optB88-vdW gives rhombohedral PtSn3S7Se (space group R3m) a calculated bandgap of 0.70 eV.
r²SCAN-L gives monoclinic K4SSe (space group C2/m) a conduction-band effective mass of 0.31 mₑ.
GGA-PBEsol predicts that tetragonal LuScIn (space group P4/nmm) (remark: without LO-TO splitting) has a top zone-centre optical mode of 232 cm-1.
GGA-PBEsol gives cubic Fe3Se4 (space group Fd-3m) (pressurized to 5 GPa) (remark: doubtful) a net spin moment of 0.22 μ_B/atom. In the lab, Fe3Se4 (C2/m) at ambient pressure shows a saturation moment per atom of 0.1286 μB (powder, experimental value quoted from Lambert-Andron 1969).